We ran DFT (PBEsol) on AlBiO2 (space group C2/m) and found that its DOS within ~0.4 eV of E_F is 0.143 states/eV per atom and its highest Gamma-point phonon wavenumber of the calculated cell is 587.1 1/cm.
We ran DFT (PBEsol) on L12 Ni3Sn (space group Pm-3m) (remark: doubtful) and found that its electrical resistivity at 300 K is 33.1 μΩ-cm. Experiment gives Ni3Sn (P63/mmc) a resistivity of 6.5 μΩ cm (single crystal, 300 K, resistivity with current along c).